Computed values

C4H2S4 (P1); HSE06+D3; computed minimum direct energy gap: 1.29 eV; density ρ: 1.87 g cm⁻³
scheelite-type TlReO4, nonmagnetic calculation; HSE06; computed minimum direct energy gap: 4.69 eV; density ρ: 6.45 g cm⁻³; vs observed: TlReO4 (phase not stated): density 6.89 g/cm³
Ba2GaO3Cl (P4/nmm); HSE06; computed minimum direct energy gap: 3.82 eV
MoO3 (P63); HSE06; computed minimum direct energy gap: 4.07 eV; density ρ: 4.86 g cm⁻³; vs observed: MoO3 (molybdite, Pnma): density 4.72 g/cm³; MoO3 (orthorhombic alpha-MoO3, Pnma): smallest direct gap 3.2 eV (nanostructure, diffuse reflectance spectroscopy)
rubidium gold fluoride (RbAuF4) (I4/mcm); HSE06; computed minimum direct energy gap: 4.72 eV
copper tantalum sulfide (CuTaS3) (Cm), nonmagnetic calculation; r2SCAN; computed minimum direct energy gap: 0.54 eV; vs observed: CuTaS3 (Pnma): optical gap 1.0 eV (roughly, at an unstated temperature, by diffuse reflectance, on a powder)
Al2ClF5 (Cmcm); HSE06; computed minimum direct energy gap: 5.40 eV
lithium bismuth oxide (LiBiO2) (Ibam); r2SCANh; computed minimum direct energy gap: 3.47 eV; computed band gap including spin-orbit coupling: 3.24 eV; density ρ: 7.04 g cm⁻³; energy above the lowest-energy combination of other phases: 13 meV atom⁻¹
silver palladium chloride (Ag2PdCl5) (P-1); HSE06; computed minimum direct energy gap: 0.89 eV
thallium lead oxide (Tl4PbO3) (R3m); r2SCAN; computed minimum direct energy gap: 0.84 eV
Zn2GeS4 (I-42m); PBE; computed minimum direct energy gap: 2.27 eV
BeGeN2 (Pna21); r2SCAN; computed minimum direct energy gap: 4.14 eV; vs observed: BeGeN2 (Pmc21): band gap 4.9 eV (powder, diffuse reflectance)